DFT results

As measured, CrB2 (P6/mmm) has a shear modulus of 175 GPa (single crystal, 300 K, rectangular parallelepiped resonance), a Young's modulus of 540 GPa, a C11 of 583.7 GPa (single crystal, 300 K, rectangular parallelepiped resonance) and a C12 of 117.3 GPa (single crystal, 300 K, rectangular parallelepiped resonance). According to LDA, AlB2-type chromium diboride (P6/mmm) has an average DOS within approximately ±0.2 eV of the Fermi level of 0.825 states/eV per atom, a mean Fermi velocity ⟨v_F⟩ of 2.994 10⁵ m/s, a G_VRH of 183.4 GPa, a Hill Young's modulus E_H of 462.8 GPa, a c11 of 634.2 GPa and a c12 of 214.4 GPa.
At the HSE06 level, orthorhombic Zr₃AlO (Cmcm) (+1.5% biaxial strain in the (001) plane) shows an average DOS within approximately ±0.2 eV of the Fermi level of 0.411 states/eV per atom, an E_strained − E_unstrained of 6.046 meV atom⁻¹ and a ⟨σ_∥⟩ (tension positive) of 3.704 GPa.
At the HSE06 level, VPtGe (P21/m) shows an average DOS within approximately ±0.2 eV of the Fermi level of 0.333 states/eV per atom, a G_VRH of 83.84 GPa, a Hill Young's modulus E_H of 221.9 GPa, a Voigt-Reuss-Hill Poisson ratio ν_VRH of 0.323, a polycrystalline P-wave velocity of 5.103 km/s and a polycrystalline shear wave velocity of 2.608 km/s.
At the LDA (VWN)+SOC level, rock-salt TiC (Fm-3m) shows an average DOS within approximately ±0.2 eV of the Fermi level of 0.154 states/eV per atom and a mean Fermi velocity ⟨v_F⟩ of 5.426 10⁵ m/s.
At the r2SCAN level, Sc4SnSe3 (Cmmm) (-0.75% biaxial strain in the (010) plane) shows an average DOS within approximately ±0.2 eV of the Fermi level of 0.444 states/eV per atom, an E_strained − E_unstrained of 1.550 meV atom⁻¹ and a ⟨σ_∥⟩ (tension positive) of -1.580 GPa.
At the r2SCAN level, hexagonal Zr₆ZnSb₂ (P-62m) (at 2 GPa) shows an average DOS within approximately ±0.2 eV of the Fermi level of 0.531 states/eV per atom.
According to r2SCAN, orthorhombic Ba₃Si₂Ge₂ (Immm) has an average DOS within approximately ±0.2 eV of the Fermi level of 0.504 states/eV per atom.
According to HSE06, rhombohedral Pt₃Cu₂ (R-3m) has an average DOS within approximately ±0.2 eV of the Fermi level of 0.465 states/eV per atom.
At the OFR2 level, Co2Ni7 (P-31m) shows an average DOS within approximately ±0.2 eV of the Fermi level of 1.137 states/eV per atom, a spin polarization near E_F of -72.77 % and a maximum local spin moment of 1.734 μB.
At the r²SCAN+D3(BJ) level, trigonal La₂AsBr₂ (P-3m1) shows an average DOS within approximately ±0.2 eV of the Fermi level of 0.351 states/eV per atom.
At the r2SCAN level, tetragonal Ba₂Ga₃Al₄Ge (P-4m2) (+3% biaxial strain in the (001) plane) shows an average DOS within approximately ±0.2 eV of the Fermi level of 0.248 states/eV per atom and a ⟨σ_∥⟩ (tension positive) of 2.933 GPa.
According to HSE06, Ta2CrTe6 (C2/m) has an average DOS within approximately ±0.2 eV of the Fermi level of 0.301 states/eV per atom, a spin polarization near E_F of 35.23 % and a maximum local spin moment of 3.388 μB.
At the WC level, monoclinic LaY₃Co₂In₂ (Cm) (+2% biaxial strain in the (001) plane, other dimensions held) shows an average DOS within approximately ±0.2 eV of the Fermi level of 0.729 states/eV per atom.
According to LDA, hexagonal Pt₂Ge₃ (P6₃/mmc) has an average DOS within approximately ±0.2 eV of the Fermi level of 0.375 states/eV per atom.
According to r2SCAN, cubic barium vanadium trisulfide (Pm-3m) has an average DOS within approximately ±0.2 eV of the Fermi level of 0.706 states/eV per atom and a spin polarization near E_F of 89.57 %.
At the PBEsol level, hexagonal VCu₃ (P6₃/mmc) (remark: not the ground state) shows an average DOS within approximately ±0.2 eV of the Fermi level of 0.879 states/eV per atom, a spin polarization near E_F of 0.48 %, a G_VRH of 61.18 GPa, a Hill Young's modulus E_H of 163.2 GPa, a maximum local spin moment of 1.208 μB and a total energy with respect to the Fm-3m structure of 52.73 meV atom⁻¹.
According to r2SCAN, rock-salt dipotassium disulfide has an average DOS within approximately ±0.2 eV of the Fermi level of 3.635 states/eV per atom, a mean Fermi velocity ⟨v_F⟩ of 1.101 10⁵ m/s and a total energy with respect to the P-62m structure of 716.4 meV atom⁻¹.
At the LAK level, α-ZrCr₂ (+3% biaxial strain in the (111) plane, other dimensions held) shows an average DOS within approximately ±0.2 eV of the Fermi level of 0.572 states/eV per atom.
According to optB88-vdW, hexagonal Ta₂GaGe (P6₃/mmc) has an average DOS within approximately ±0.2 eV of the Fermi level of 0.600 states/eV per atom.
At the LDA level, tetragonal Sr₃Zn (P4/mmm) shows an average DOS within approximately ±0.2 eV of the Fermi level of 0.745 states/eV per atom and a mean Fermi velocity ⟨v_F⟩ of 4.107 10⁵ m/s.
According to SCAN, alpha-titanium has an average DOS within approximately ±0.2 eV of the Fermi level of 0.964 states/eV per atom and a mean Fermi velocity ⟨v_F⟩ of 2.868 10⁵ m/s.
According to WC, monoclinic Cd₃Sn₂Se₂Te₃ (C2/m) (+1.5% biaxial strain in the (001) plane, other dimensions held) has an average DOS within approximately ±0.2 eV of the Fermi level of 0.103 states/eV per atom.
According to AM05, tetragonal WMoPd₄ (P4/mmm) has an average DOS within approximately ±0.2 eV of the Fermi level of 0.761 states/eV per atom.
At the PBEsol level, rhombohedral Ni₂CuSn₄ (R-3m) shows an average DOS within approximately ±0.2 eV of the Fermi level of 0.352 states/eV per atom.
According to PBEsol+SOC, rhombohedral Ti₃Nb₃Pb₂ (R32) (on the lattice of Ti3Nb3Pt2) has an average DOS within approximately ±0.2 eV of the Fermi level of 1.417 states/eV per atom.
At the optB86b-vdW level, monoclinic Hf₃VC₃N (Cm) (on the lattice of Ti3VC3N) shows an average DOS within approximately ±0.2 eV of the Fermi level of 0.216 states/eV per atom.
At the rev-vdW-DF2 level, HgSbAs (P3m1) shows an average DOS within approximately ±0.2 eV of the Fermi level of 0.294 states/eV per atom and a total energy with respect to the R3m structure of -13.41 meV atom⁻¹.
At the HSE06 level, hexagonal Lu₃O (P6₃/mcm) shows an average DOS within approximately ±0.2 eV of the Fermi level of 0.636 states/eV per atom.
According to PBEsol, monoclinic CoPtAl₂ (P2₁) (+1.5% uniaxial strain along [100], other dimensions held) has an average DOS within approximately ±0.2 eV of the Fermi level of 0.644 states/eV per atom, a spin polarization near E_F of -21.56 %, a maximum local spin moment of 0.631 μB, an E_strained − E_unstrained of 2.430 meV atom⁻¹ and an axial stress under uniaxial loading (tensile positive) of 3.957 GPa.
At the MGGAC level, trigonal FeCoSi (P3m1) (+2% biaxial strain in the (11-20) plane, other dimensions held) shows an average DOS within approximately ±0.2 eV of the Fermi level of 0.319 states/eV per atom, a spin polarization near E_F of 42.12 % and a maximum local spin moment of 2.945 μB.
At the r2SCAN level, trigonal Mo₅W₄ (P-3m1) shows an average DOS within approximately ±0.2 eV of the Fermi level of 0.494 states/eV per atom.
According to OFR2, tetragonal Sc₅RhNi₄ (P4/mmm) has an average DOS within approximately ±0.2 eV of the Fermi level of 0.598 states/eV per atom.